r2SCAN+rVV10 gives tetragonal nickel cobalt sulfide (NiCoS2) (P-4m2) (uniaxial [100] strain of +1.5%) a D(E) averaged from about 0.4 eV below to about 0.4 eV above E_F of 0.674 states/eV per atom, a highest phonon frequency at q = 0 for the cell used in the calculation of 342.7 cm⁻¹, a largest atomic spin magnetic moment of 1.865 Bohr magnetons, a strain energy per atom of 1.443 meV atom⁻¹ and a stress along the uniaxial loading direction (positive for tension) of 1.830 GPa.
r2SCAN gives Y2GeO5 (Cmc21) (on the lattice of Bi2GeO5) an average nearest-neighbor distance of 1.971 Å and an average distance from the Y site to its 6 nearest neighbors of 2.314 Å.
PBEsol predicts that orthorhombic lithium sulphide (Li2S) (Pnma) ((100)-plane biaxial strain: -1.5%) has an atomic volume of 13.7 Å³ per atom. Experiment gives unstrained Li2S (Fm-3m) a volume of 15.62 Å³/atom (diffraction).
PBEsol predicts that rhombohedral In3Al2N4Sb (R3m) (remark: without LO-TO splitting) has a highest optical phonon frequency at Γ of 737 cm⁻¹.
PBEsol gives orthorhombic aluminum gallium arsenide (Al3Ga2As5) (Imm2) a formation energy from the elements of -0.39 eV per atom.
PBEsol gives monoclinic MgZnGeSe2S2 (C2) a mean bond length at the S site for 3-fold coordination of 2.353 Å and a mean bond length at the Se site for 3-fold coordination of 2.466 Å.
PET-OMat-S (machine-learned potential) gives orthorhombic Nb-Ru-Ir-Co compound NbRuIrCo (Pmmm) (P = 6 GPa) (remark: without LO-TO splitting) a highest optical phonon frequency at Γ of 218 cm⁻¹.
PBEsol gives Ca2AuAg (Fm-3m) an atomic volume of 23.3 Å³ per atom.
HSE06 predicts that cubic Li-Mg-Zr-Au compound LiMgZrAu (F-43m) has a theoretical E_g^dir of 0.587 eV.
HSE06 predicts that tetragonal Ca-La-Zn compound CaLa2Zn (P4/mmm) has a D(E) averaged from about 0.2 eV below to about 0.2 eV above E_F of 0.656 states/eV per atom.
PBEsol predicts that YCo2Sn (I4/mmm) (on the lattice of YRh2Sn) (remark: without LO-TO splitting) has a highest optical phonon frequency at Γ of 202 cm⁻¹.
LDA predicts that orthorhombic Mo-Cu compound Mo3Cu (Immm) (in the Mo3Ag lattice) has a D(E) averaged from about 0.2 eV below to about 0.2 eV above E_F of 0.818 states/eV per atom and a mean magnitude of the group velocity on the Fermi surface of 3.933 10⁵ m/s.